Calculated properties

LDA gives rhombohedral ordered PbSi$_{1.5}$Ge$_{2.5}$ (R3m, No. 160) (remark: doubtful: it includes the strain energy of another functional's geometry) a formation energy of 0.22 eV per atom. PBEsol gives Hf2Si2SeS (P4mm) a theoretical band gap of 0.00 eV. rVV10 gives monoclinic TiSn$_2$Se$_6$ (C2/m, No. 12) (uniaxial [010] strain of -3.6%) (remark: without LO-TO splitting) a highest zone-center phonon of 240 cm⁻¹. r2SCAN+rVV10 gives tetragonal FeCu$_2$Pt (P4/mmm, No. 123) a magnetic moment of 0.90 μB per atom. PBEsol gives hexagonal Al$_7$Sb (P-6m2, No. 187) a lowest optical phonon at the zone centre (negative if imaginary) of 42.37 cm⁻¹. AM05 gives CuHg2GaSe4 (I-4) an elastic constant C44 of 25.24 GPa, a Poisson's ratio (Hill average) of 0.357, a longitudinal speed of sound in a polycrystal of 3.442 km/s, a transverse speed of sound in a polycrystal of 1.621 km/s and an elastic Debye temperature of 184.1 K. r2SCAN gives trigonal ZnAg (P-3m1, No. 164) a resistivity times mean free path, ρλ (in the basal plane) of 9.827 10⁻¹⁶ Ω m² and a resistivity times mean free path, ρλ (along c) of 8.981 10⁻¹⁶ Ω m². HSE06 gives tetragonal RbNa$_2$TeF (P4/mmm, No. 123) a formation energy of -1.65 eV per atom. HSE12s predicts that trigonal Ni$_2$CuAl$_2$ (P3m1, No. 156) has a theoretical band gap of 0.00 eV. PBEsol gives monoclinic ScPO$_4$ (P2$_1$/c, No. 14) a volume of 9.2 Å³ per atom. As measured, ScPO4 (I41/amd) has a volume of 10.50 Å³/atom (diffraction). PET-MAD-S 1.6 (machine-learned potential) predicts that tetragonal Cu$_2$HgSiSe$_4$ (I-42m, No. 121) has a formation energy of -0.35 eV per atom. r2SCAN gives orthorhombic YInO$_3$ (Pnma, No. 62) (P = 1.5 GPa) a theoretical smallest direct gap of 3.491 eV. r2SCAN gives tetragonal ordered In$_{0.5}$Ga$_{0.5}$S (I4/mcm, No. 140) (remark: without LO-TO splitting) a highest zone-center phonon of 383 cm⁻¹. PBEsol predicts that tetragonal HfGaAl$_2$ (I4/mmm, No. 139) has a density of states within about 0.2 eV of the Fermi level of 0.289 states/eV per atom, a mean Fermi velocity of 7.195 10⁵ m/s, a shear modulus (Hill average) of 84.81 GPa, a Young's modulus (Hill average) of 203.8 GPa, an elastic constant C11 of 197.1 GPa and an elastic constant C12 of 107.7 GPa. r2SCAN predicts that trigonal GaAl$_2$PAs$_2$ (P3m1, No. 156) (P = 1 GPa) has a lattice constant a of 3.947 Å, a lattice constant c of 9.662 Å, a density of 3.878 g/cm³, a mean distance to the nearest neighbour of 2.402 Å, a shortest distance from Ga to its first shell of neighbours of 2.429 Å and a longest distance from Ga to its first shell of neighbours of 2.440 Å. HSE06 gives Zn3CdAl2P2N8 (P1) a density of 5.152 g/cm³, a mean distance to the nearest neighbour of 1.781 Å, a lattice constant a of 5.119 Å, a lattice constant b of 5.569 Å, a lattice constant c of 6.067 Å and a mean distance from the Al site to its 4 nearest neighbours of 1.901 Å.